{"formula": "ordered Mo₀.₅W₀.₅C", "sg": "No. 2", "xc": "HSE06", "volume [Å^3/atom]": 11}
{"formula": "Al2S2Se", "sg": "I41md", "xc": "PBEsol", "static ε_r": 7}
{"formula": "In2 N1 V6", "sg": "No. 225", "xc": "r2SCAN", "volume [Å^3/atom]": 14}
{"formula": "Li2MgIn", "sg": "Fm-3m", "xc": "HSE06", "formation energy [eV atom⁻¹]": -0.3}
{"formula": "ScMnFe2Co2", "sg": "Imm2", "xc": "r2SCAN+rVV10", "magnetic moment [μB per atom]": 1.9}
{"formula": "Ga3 P2 Sb1", "sg": "No. 44", "xc": "PBEsol", "remark": "without LO-TO splitting", "maximum zone-center phonon frequency (no LO-TO splitting) [cm⁻¹]": 364, "lab value": "Ga3 P2 Sb1 (alloy, F-43m): highest zone-centre phonon 335 cm⁻¹ (film, Raman scattering)"}
{"formula": "Co2 Cu1 Ta2 V1", "sg": "No. 12", "xc": "MACE-MPA-0 (machine-learned potential)", "modulus of rigidity (Hill average) [GPa]": 77.89, "modulus of elasticity (Hill average) [GPa]": 205.8, "polycrystalline Poisson's ratio ν (Hill average)": 0.321, "polycrystalline P-wave velocity [km s⁻¹]": 4.944, "polycrystalline transverse sound velocity [km s⁻¹]": 2.537, "Debye temperature Θ_D from the average sound velocity [K]": 354.5}
{"formula": "Cu3 O2 Rb1", "sg": "No. 164", "xc": "TASK", "electron effective mass [mₑ]": 1.87}
{"formula": "Co1 Si1", "sg": "No. 194", "xc": "PBEsol", "formation energy [eV atom⁻¹]": -0.5, "lab value": "Co1 Si1 (P213): formation enthalpy -100 kJ/mol (298 K)"}
{"formula": "Ir2 La1 Nb1 Ta1", "sg": "No. 22", "xc": "r2SCAN", "average DOS within approximately ±0.4 eV of the Fermi level [states/eV per atom]": 0.593, "max. Γ phonon freq. (computed cell) [cm⁻¹]": 253.1, "enthalpy of mixing ΔH_mix from the I4/mmm end members LaTa₂Ir₂ and LaNb₂Ir₂ [meV per atom]": 1.197}
{"formula": "Hg2Zn3S2Se3", "sg": "R3m", "xc": "PBE0", "computed smallest direct gap [eV]": 1.400}
{"formula": "Al3 Ge2 Sc3 Zn1", "sg": "No. 189", "xc": "WC", "computed bandgap energy [eV]": 0.0}